[DFT-r2SCAN] orthorhombic Zr3RhPt2ZnIn2 (Amm2): formation enthalpy = -0.85 eV/atom
[r²SCAN+U] monoclinic TlPuBr5 (C2/c): formation enthalpy = -1.39 eV/atom
[DFT-r2SCAN] orthorhombic HfAuSi (Pnma): formation enthalpy = -0.58 eV/atom
[DFT-r2SCAN] orthorhombic GaTaO4 (Pnc2): formation enthalpy = -2.66 eV/atom
[DFT-r2SCAN] orthorhombic CuInZrSe3 (Cmcm): formation enthalpy = -0.96 eV/atom
[r²SCAN+rVV10] PuH2Cl6 (C2/c): formation enthalpy = -1.42 eV/atom
[r²SCAN+rVV10] orthorhombic KScUSe5 (Cmcm): formation enthalpy = -1.56 eV/atom
[r²SCAN+rVV10] rhombohedral KInH (R-3m): formation enthalpy = -0.27 eV/atom
[r²SCAN+rVV10] monoclinic Cd5GeCl12 (C2/m): formation enthalpy = -1.33 eV/atom
[DFT-r2SCAN] orthorhombic MoPt2Ge2Si (Pmc2_1): formation enthalpy = -0.47 eV/atom
[r²SCAN+rVV10] monoclinic K2CeU2Se6 (C2/m): formation enthalpy = -1.74 eV/atom
[r²SCAN+rVV10] monoclinic RbPCl6 (C2/c): formation enthalpy = -1.20 eV/atom
[DFT-r2SCAN] hexagonal Zr4BiSbAs2 (P-6m2): formation enthalpy = -1.05 eV/atom
[r²SCAN+rVV10] IBr (Cmcm): formation enthalpy = -0.07 eV/atom; vs experiment: IBr (Cmc21): formation enthalpy -0.0542 eV/atom (298 K)
[DFT-r2SCAN] monoclinic Ba2Ir2Ga (C2/c): formation enthalpy = -0.39 eV/atom
[DFT-r2SCAN] tetragonal VPt2Zn (P4/mmm): formation enthalpy = -0.66 eV/atom
[r²SCAN+rVV10] Cs4RhO4 (I4/m): formation enthalpy = -1.33 eV/atom
[r²SCAN+rVV10] triclinic CsH2I3 (P-1): formation enthalpy = -0.59 eV/atom
[DFT-r2SCAN] orthorhombic FrRb2F3 (Immm): formation enthalpy = -2.82 eV/atom
[DFT-r2SCAN] Ca2RhCu3 (R-3m): formation enthalpy = -0.26 eV/atom
[DFT-r2SCAN] orthorhombic Sc3Zr4Ti (Pmm2): formation enthalpy = 0.06 eV/atom
[DFT-r2SCAN] LiNbO3 (P4mm): formation enthalpy = -2.71 eV/atom; vs experiment: LiNbO3 (rhombohedral, R3c): formation enthalpy -1342 kJ/mol (powder, 298 K, oxide melt solution calorimetry with thermochemical cycle)
[DFT-r2SCAN] trigonal Mn2Ga2Si (P-3m1): formation enthalpy = -0.14 eV/atom
[r²SCAN+U] cubic CaCu3Fe2Sb2O12 (Pn-3): formation enthalpy = -1.64 eV/atom
[DFT-r2SCAN] orthorhombic NiPd14Sb (Amm2): formation enthalpy = -0.09 eV/atom
[DFT-r2SCAN] CaCrOsP2 (I-4m2): formation enthalpy = -0.77 eV/atom
[DFT-r2SCAN] orthorhombic CaRh (Cmcm): formation enthalpy = -0.35 eV/atom
[r²SCAN+rVV10] C2H8CuMoN2O4 (P21/c): formation enthalpy = -0.74 eV/atom
[DFT-r2SCAN] V2Cr4Al3C3 (C2/c): formation enthalpy = -0.28 eV/atom
[DFT-r2SCAN] monoclinic Ba2Ru2Ge2N (C2/m): formation enthalpy = -0.61 eV/atom
[DFT-r2SCAN] Y7Cu2Te2 (Imm2): formation enthalpy = -0.67 eV/atom
[DFT-r2SCAN] monoclinic Ca3UZr2P6 (C2/m): formation enthalpy = -1.45 eV/atom